Computed values

trigonal magnesium bismuthide by OFR2 -> C33 78.1 GPa, C44 16.2 GPa, C66 16.4 GPa
orthorhombic indium vanadate by HSE06 -> C33 151 GPa, C44 50.0 GPa, C66 38.2 GPa
NaMnF3 (Pnma) by vdW-DF2 -> C33 89.7 GPa, C44 20.3 GPa, C66 24.3 GPa
monoclinic cesium dihydrogen phosphate (P21/m) by HSE06 -> C33 30.9 GPa, C44 10.0 GPa, C66 5.6 GPa
Fe7C3 (Pnma) by AM05 -> C33 456 GPa, C44 133 GPa, C66 69.5 GPa
CsCl-type cesium bromide (Pm-3m) by B3LYP -> C33 26.0 GPa, C44 3.6 GPa, C66 3.6 GPa; vs measured: C44 7.5 GPa (CsCl structure, single crystal, 298 K, adiabatic, ultrasonic)
yttrium nickel borocarbide (I4/mmm) by LDA -> C33 304 GPa, C44 67.7 GPa, C66 147 GPa; vs measured: C33 256.1 GPa (77 K, ultrasonic phase method), C44 64.3 GPa (77 K, ultrasonic phase method), C66 143 GPa (single crystal, 300 K, ultrasonic time of flight)
rhombohedral antimony by r²SCAN+rVV10 -> C33 42.5 GPa, C44 38.4 GPa, C66 39.1 GPa; vs measured: C33 42.7 GPa (trigonal, single crystal, 298 K, adiabatic), C44 39.5 GPa (295 K, quoted from Pace et al.), C66 34.2 GPa (single crystal, 298 K)